- w-boron nitride: HSE06@PBE calculated widest gap near the Fermi level 6.532 eV, calculated gap between filled and empty levels 6.532 eV; vs observed: BN (hexagonal, P63/mmc): band gap 6.4 eV (approximate)
- Cu2InAlO4 (P-3m1): DFT-HSE06 calculated widest gap near the Fermi level 1.994 eV, calculated gap between filled and empty levels 1.994 eV
- Zn4SnSiO8 (I-4), Li substituting for Zn, 1 in 8: DFT-HSE06 calculated widest gap near the Fermi level 3.232 eV, calculated gap between filled and empty levels 0.213 eV, net spin moment of the cell 1 μB, largest spin moment on one atom 0.310 μB
- trigonal PbSiC2 (P3m1): DFT-HSE06 calculated widest gap near the Fermi level 1.177 eV, calculated gap between filled and empty levels 1.177 eV
- tetragonal CsAuCl3 perovskite (I4/mmm), neutral O interstitial defect, supercell of 30 atoms: HSE06@PBE calculated widest gap near the Fermi level 1.575 eV, calculated gap between filled and empty levels 0.928 eV
- trigonal Hf2S3Se (P3m1), neutral Se monovacancy, supercell of 24 atoms: PBE+D3(BJ) (remark: doubtful: the moment doesn't fit the electron count, so bands are partly filled on this k-mesh) calculated widest gap near the Fermi level 0.516 eV, calculated gap between filled and empty levels 0.000 eV
- beta-CdH2O2: HSE06@PBE calculated widest gap near the Fermi level 3.321 eV, calculated gap between filled and empty levels 3.321 eV; vs observed: CdH2O2 (P-3m1): band gap 4.45 eV (nanostructure, 40 nm, optical absorption)
- triclinic silica (SiO2) (P1), B on the Si site (site 4 of 4), substituted fraction x = 1/8: PBEsol+D3 calculated widest gap near the Fermi level 5.166 eV, calculated gap between filled and empty levels 0.365 eV; vs observed: undoped SiO2 (α-quartz, P3121): band gap 8.9 eV
- orthorhombic Sr2SnS4 (Ama2), Pb on the Sn site, substituted fraction x = 1/4: PBE0 calculated widest gap near the Fermi level 3.547 eV, calculated gap between filled and empty levels 3.547 eV
- tetragonal calcium carbide (CaC2) (I4/mmm), neutral Ca monovacancy, supercell of 48 atoms: DFT-PBEsol calculated widest gap near the Fermi level 1.140 eV, calculated gap between filled and empty levels 0.017 eV
- trigonal InGaAlN3 (P3m1), B on the Al site, substituted fraction x = 1/4: WC calculated widest gap near the Fermi level 0.640 eV, calculated gap between filled and empty levels 0.640 eV
- β-silicon nitride, neutral Si monovacancy, supercell of 28 atoms: DFT-HSE06 (remark: doubtful: differences from other cells or methods may come from unequal k-meshes, smearings or other settings) calculated widest gap near the Fermi level 4.195 eV, net spin moment of the cell 2.001 μB, largest spin moment on one atom 0.778 μB; vs observed: undoped Si3N4 (amorphous): band gap 5.0 eV (stoichiometric)
- tetragonal TiGeO4 (P-421m): RPBE calculated widest gap near the Fermi level 1.602 eV, calculated gap between filled and empty levels 1.602 eV
- triclinic Mg3In2SiO8 (P1), neutral In monovacancy (site 1 of 2), supercell of 28 atoms: SCAN calculated widest gap near the Fermi level 2.187 eV, calculated gap between filled and empty levels 0.080 eV
- orthorhombic Hf2ZrSnO8 (Pmmm): HSE03 calculated widest gap near the Fermi level 3.849 eV, calculated gap between filled and empty levels 3.849 eV
- orthorhombic magnesium germanium nitride, neutral Ge self-interstitial, supercell of 32 atoms: rVV10 calculated widest gap near the Fermi level 0.724 eV, calculated gap between filled and empty levels 0.724 eV; vs observed: MgGeN2 (Pna21): band gap 4.28 eV (film, optical transmittance)
- trigonal Mo2SeTe3 (P3m1), As on the Te site (site 1 of 3), substituted fraction x = 1/12: rev-vdW-DF2 calculated widest gap near the Fermi level 0.397 eV, calculated gap between filled and empty levels 0.000 eV
- AlS, Sn substituting for Al in a sheet, 1 in 18: DFT-HSE06 calculated widest gap near the Fermi level 2.360 eV, largest spin moment on one atom 0.186 μB
- molybdenum disulfide (MoS2), 2D slab: DFT-r2SCAN calculated widest gap near the Fermi level 1.696 eV, calculated gap between filled and empty levels 1.696 eV
- trigonal In2Ga2Se3Te (P3m1), neutral Te monovacancy, -3% biaxial strain in the (0001) plane of the ordered structure, 32-atom supercell: PBEsol+D3(BJ) calculated widest gap near the Fermi level 0.505 eV, calculated gap between filled and empty levels 0.505 eV
- monoclinic Si2GeO6 (C2): HSE06@PBE calculated widest gap near the Fermi level 6.690 eV, calculated gap between filled and empty levels 6.690 eV
- In3GaSe2S2 (P3m1): DFT (LDA) calculated widest gap near the Fermi level 0.435 eV, calculated gap between filled and empty levels 0.435 eV
- trigonal Mo2S3Te (P3m1): HSE03 calculated widest gap near the Fermi level 0.428 eV, calculated gap between filled and empty levels 0.428 eV
- antifluorite lithium oxide, neutral O monovacancy, supercell of 48 atoms: MS2 (remark: doubtful) calculated widest gap near the Fermi level 2.601 eV; vs observed: undoped Li2O (Fm-3m): band gap 8.0 eV
- tetragonal Zn2SSe (P-4m2), at a (001) biaxial strain of +0.5%: LDA+U calculated widest gap near the Fermi level 1.496 eV, calculated gap between filled and empty levels 1.496 eV
- Al2SeS, neutral Al antisite on the Se site in a sheet, supercell of 36 atoms: HSE03 calculated widest gap near the Fermi level 0.926 eV, calculated gap between filled and empty levels 0.169 eV, net spin moment of the cell 1 μB, largest spin moment on one atom 0.056 μB
- monoclinic Ag3Cu5O4 (Cm), neutral O monovacancy (next to 4 Cu), supercell of 24 atoms: DFT-r2SCAN calculated widest gap near the Fermi level 0.698 eV, calculated gap between filled and empty levels 0.698 eV
- GeSSe, neutral Ge monovacancy in a sheet, with -1% equibiaxial in-plane strain applied to a 36-atom cell: DFT (LDA) calculated widest gap near the Fermi level 0.287 eV, calculated gap between filled and empty levels 0.000 eV
- tetragonal BaSrZrTiO6 (P42/m), vanadium on the Zr site, substituted fraction x = 1/4: B3LYP (remark: doubtful) calculated widest gap near the Fermi level 3.026 eV
- α-calcium pentafluoroaluminate, Pb on the Al site, substituted fraction x = 1/4: r2SCAN0 calculated widest gap near the Fermi level 4.712 eV, calculated gap between filled and empty levels 2.387 eV, net spin moment of the cell 1 μB, largest spin moment on one atom 0.319 μB
- InGaO3 II, Ge on the In site, with 25% germanium: DFT-PBE (remark: doubtful) calculated widest gap near the Fermi level 0.543 eV; vs observed: undoped InGaO3 (β-Ga2O3 type, C2/m): band gap 3.3 eV (approximate)
- tetragonal Ba3ZrHf2O9 (P4/mmm), Nb on the Hf site, substituted fraction x = 1/4: DFT-PBEsol (remark: doubtful: the moment doesn't fit the electron count, so bands are partly filled on this k-mesh) calculated widest gap near the Fermi level 2.514 eV, calculated gap between filled and empty levels 0.000 eV